{"formula": "rhombohedral Cd₅S₄Se", "sg": "R3m", "case": "under 4 GPa pressure", "xc": "PET-OMat-S (machine-learned potential)", "remark": "without LO-TO splitting", "highest zone-center phonon frequency [cm⁻¹]": 307}
{"formula": "tetragonal HfSn₂", "sg": "I4/mcm", "xc": "PBEsol", "remark": "without LO-TO splitting", "highest zone-center phonon frequency [cm⁻¹]": 200}
{"formula": "tetragonal RbLiZnO₂", "sg": "I4̄m2", "xc": "PBEsol", "remark": "without LO-TO splitting", "highest zone-center phonon frequency [cm⁻¹]": 523}
{"formula": "magnesium metasilicate post-perovskite", "measured": "MgSiO3 (R-3): highest zone-centre phonon = 802 cm⁻¹ (powder, 293 K, Raman spectroscopy)", "xc": "rigid-ion Morse (force field)", "remark": "without LO-TO splitting", "highest zone-center phonon frequency [cm⁻¹]": 935}
{"formula": "Cs2Na2HfTe4", "sg": "C222", "xc": "PBEsol", "remark": "without LO-TO splitting", "highest zone-center phonon frequency [cm⁻¹]": 217}
{"formula": "tetragonal MnRuZn₄", "sg": "P4/mmm", "xc": "HSEsol", "remark": "doubtful: it relaxed to a cell whose proportions differ from the given one's by over 8%; without LO-TO splitting", "highest zone-center phonon frequency [cm⁻¹]": 239}
{"formula": "tetragonal Cs₂CaCdBi₂", "sg": "P4̄m2", "xc": "PET-OMAD-S (machine-learned potential)", "remark": "without LO-TO splitting", "highest zone-center phonon frequency [cm⁻¹]": 180}
{"formula": "PbGaAlSe4", "sg": "P4/nbm", "xc": "HSE06", "remark": "without LO-TO splitting", "highest zone-center phonon frequency [cm⁻¹]": 401}